First-principles data

Hf2WPt (Fm-3m) / GGA-PBEsol / elastic Debye temperature θ_D: 285.7 K
HfVTi2N4 (Cmmm) / GGA-PBEsol / elastic Debye temperature θ_D: 748.3 K
TiB3N4 (#6) / HSE06 / elastic Debye temperature θ_D: 1140 K
InB3N4 (#8) / GGA-PBEsol / elastic Debye temperature θ_D: 802.7 K
RuGe2 (#140) / GGA-PBEsol / elastic Debye temperature θ_D: 406.1 K
Mg2Cd2ZnTe5 (#160) / GGA-PBEsol / elastic Debye temperature θ_D: 175.4 K
NiCuAl (#74) / GGA-PBEsol / elastic Debye temperature θ_D: 464.5 K
Lu2AsTe (#160) / GGA-PBEsol / elastic Debye temperature θ_D: 261.4 K
CsIF (I4/mmm) / GGA-PBEsol / elastic Debye temperature θ_D: 126.3 K
Ba2Ag (#139) / HSE06 / elastic Debye temperature θ_D: 132.6 K
Cu2SiS3 (#44) / GGA-PBEsol / elastic Debye temperature θ_D: 392.2 K
BaEu5Ca2Mg4 (#139) / MACE-MPA-0 (machine-learned potential) / elastic Debye temperature θ_D: 162.4 K
ScAgSe2 (#113) / GGA-PBEsol / elastic Debye temperature θ_D: 272.2 K
YCoH6 (#166) / HSE06 / elastic Debye temperature θ_D: 612.1 K
Mg2SiGeO6 (#146) / rigid-ion Morse (force field) / elastic Debye temperature θ_D: 714.0 K
Al3InPAsSb2 (#38) / PET-OMAD-S (machine-learned potential) / elastic Debye temperature θ_D: 289.7 K
Mg2BiSbO6 (R-3) / HISS / elastic Debye temperature θ_D: 539.0 K
AlInGa2Sb3As (#8) / GGA-PBEsol / elastic Debye temperature θ_D: 254.2 K
CsLiMnTe2 (I-4m2) / HSEsol (remark: not the ground state) / elastic Debye temperature θ_D: 175.4 K
SrAgSb (P-6m2) / LDA / elastic Debye temperature θ_D: 232.8 K; vs experiment: SrAgSb (P63/mmc): Debye temperature = 243 K (polycrystal, from elastic constants, from room-temperature ultrasonic sound velocities)
CaAg2S2 (P-3m1) / LDA / elastic Debye temperature θ_D: 300.4 K
Ru3PtCu2Al6 (I4mm) / PET-MAD-S 1.6 (machine-learned potential) / elastic Debye temperature θ_D: 487.1 K
MgCdZnSe3 (#186) / GGA-PBEsol / elastic Debye temperature θ_D: 217.2 K
MgZrPdAg (F-43m) / GGA-PBEsol / elastic Debye temperature θ_D: 270.9 K